First-principles data

Hf$_4$Al$_2$CN (space group P$\bar{3}$m1, #164), -0.8% isotropic strain within the (0001) plane | PBE | lattice parameter a: 3.216 angstrom | c: 14.40 angstrom | volumetric mass density: 10.22 g/cm³ | average nearest-neighbour interatomic distance: 2.428 angstrom | minimum first-shell coordination distance d$_{min}$ of Al: 2.960 angstrom | longest Al bond length in the first coordination shell: 3.216 angstrom
Ge2Sb2Te5 (space group Cm), -1.2% uniaxial strain along [010] | PBEsol | lattice parameter a: 13.36 angstrom | b-axis lattice constant: 5.935 angstrom | c: 9.432 angstrom | volumetric mass density: 6.414 g/cm³ | average nearest-neighbour interatomic distance: 2.847 angstrom | minimum first-shell coordination distance d$_{min}$ of Ge: 2.740 angstrom [experiment: unstrained Ge2Sb2Te5 (trigonal, P-3m1): density 6.441 g/cm³ (X-ray density)]
cubic LiI | PBE0@PBE | calculated minimum direct band gap: 6.179 eV [experiment: band gap 6.1 eV (NaCl structure)]
Ir$_2$NiCu (space group P$\bar{6}$m2, #187) | r2SCAN | D(E) averaged from about 0.2 eV below to about 0.2 eV above E$_F$: 0.912 states/eV per atom | average electron speed at the Fermi level: 3.309 10⁵ m/s | spin polarisation of the electronic states near the Fermi level: -41.31 % | maximum local spin moment: 1.036 μB
CuPt-type In$_{0.5}$Ga$_{0.5}$P | PBEsol (remark: without LO-TO splitting) | highest Γ-point phonon frequency: 352 cm⁻¹ [experiment: In0.5Ga0.5P (alloy, F-43m): highest zone-centre phonon 372 cm⁻¹ (infrared transmission)]
In$_2$GaPSb$_2$ (space group I$\bar{4}$m2, #119), under uniaxial strain of +2% in the [001] direction | PET-OMAD-S (machine-learned potential) (remark: without LO-TO splitting) | highest Γ-point phonon frequency: 282 cm⁻¹
ordered Ga$_{0.625}$Al$_{0.375}$S (space group P3m1, #156) | PET-OMat-S+D3(BJ) (machine-learned potential) | mean atomic volume: 21.3 A^3/atom
InCu$_7$O$_4$ (space group P2/m, #10), +2% [001] uniaxial strain, lateral dimensions fixed | PBEsol | strain energy: 2.161 meV/atom | uniaxial stress (tension positive): 2.757 GPa
ZrTi3N4 (space group R-3m) | PBE | lattice parameter a: 3.070 angstrom | c: 30.08 angstrom | volumetric mass density: 5.900 g/cm³ | average nearest-neighbour interatomic distance: 2.156 angstrom
ordered In$_{0.4}$Ga$_{0.6}$Sb (space group Imm2, #44), under uniaxial strain of -2.4% in the [100] direction | r2SCAN | mean atomic volume: 30.9 A^3/atom
SrV2As2 (space group P-3m1) | PBEsol | D(E) averaged from about 0.2 eV below to about 0.2 eV above E$_F$: 0.504 states/eV per atom
ScB$_2$N$_3$ (space group Fmm2, #42) | rev-vdW-DF2 | average electron effective mass: 0.52 m_e